DFT results

Formula; Symmetry; System; Theory; Atomic volume [Å³/atom]; experiment
RuO2 (ruthenium oxide); P42/mnm, no. 136; +1% biaxial strain in the (110) plane; r²SCAN+SOC; 10.6; unstrained RuO2 (P42/mnm): volume = 10.45 Å³/atom (diffraction)
Pb2Sn2STe2Se; Pm, no. 6; -; rVV10; 32.1; -